First-principles data

Compound & Space group & Case & measured & Functional & Remark & Result \\
\hline
ScInAl2N4 & C2/m & - & - & DFT-PBEsol & - & calculated E_gap 1.9 eV \\
CsF6LiTi & P312 & - & - & PET-MAD-S 1.6 (machine-learned potential) & - & lowest zone-center optical phonon frequency (negative if imaginary) 49.86 cm-1 \\
MgAgInS3 & Cm & - & - & SCAN & - & calculated E_gap 1.0 eV \\
lead hafnate(11-20) & R-3 & film thickness 11.3 Å & bulk PbHfO3 (perovskite, Pbam): band gap = 3.4 eV (optical measurement) & HSE12s & - & calculated E_gap 4.5 eV \\
W5RuIr4 & P4/mmm & - & - & DFT-r2SCAN & - & formation enthalpy -0.2 eV per atom \\
stannite copper zinc germanium sulfide & - & nickel at the zinc position, 1 out of 4 & - & optB88-vdW & doubtful: the moment doesn't fit the electron count, so bands are partly filled on this k-mesh & total spin moment m_s of the cell 1.333 Bohr magnetons; largest local magnetic moment (spin contribution) 0.793 Bohr magnetons \\
BaPt2Zn4 & P42/mnm & - & - & DFT-HSE06 & - & density of electronic states g(E) within roughly 0.4 eV on either side of the Fermi level 0.234 states/eV per atom \\
Ni4S & - & (001) surface slab, roughly 10 Å in thickness, outermost Ni sites occupied by Pd & - & DFT-r2SCAN & - & WF 4.5 eV \\
O8Pt2SSe & Amm2 & - & - & DFT-HSE06 & - & ΔH_mix relative to PtSeO4 (Cmcm) and PtSO4 (Cmcm) 1.718 meV per atom \\
MoS3SeW & Cm & neutral molybdenum vacancy, 36-atom cell, μ_i = μ_i(pure element) & - & HSE06+D3(BJ) & doubtful: it includes the strain energy of another functional's geometry & energy of formation 7.6 eV \\
L12 Pt3Sn & - & molybdenum at the tin position, 1 out of 8 & - & DFT (LDA) & - & density of electronic states g(E) within roughly 0.4 eV on either side of the Fermi level 0.543 states/eV per atom; DOS spin polarization near E_F 5.87 %; total spin moment m_s of the cell 0.828 Bohr magnetons; largest local magnetic moment (spin contribution) 0.508 Bohr magnetons \\
Cu2ZnSnS4 & I-4 & I substituting for S, 1 in 16 & - & DFT-HSE06 & doubtful: it includes the strain energy of another functional's geometry & energy of substitution 1.6 eV \\
As2In5PSb2(100) & Imm2 & film thickness 6.6 Å & - & HISS+SOC & - & calculated direct band gap 1.183 eV \\
La2Te5 & Cmcm & - & - & optB88-vdW & - & density of electronic states g(E) within roughly 0.4 eV on either side of the Fermi level 0.243 states/eV per atom \\
Co3Fe2Ni2 & C2/m & - & - & EAM (force field) & - & shear modulus (VRH average) 55.48 GPa; VRH-averaged elastic modulus E 149.1 GPa; Poisson's ratio ν_H in the Hill approximation 0.344; polycrystalline longitudinal sound velocity 5.200 km s⁻¹; S-wave velocity of the polycrystalline material 2.539 km s⁻¹; θ_D from elastic constants 379.7 K \\
Al2C & P63/mmc & - & - & OFR2 & doubtful: it includes the strain energy of another functional's geometry & formation enthalpy -0.1 eV per atom \\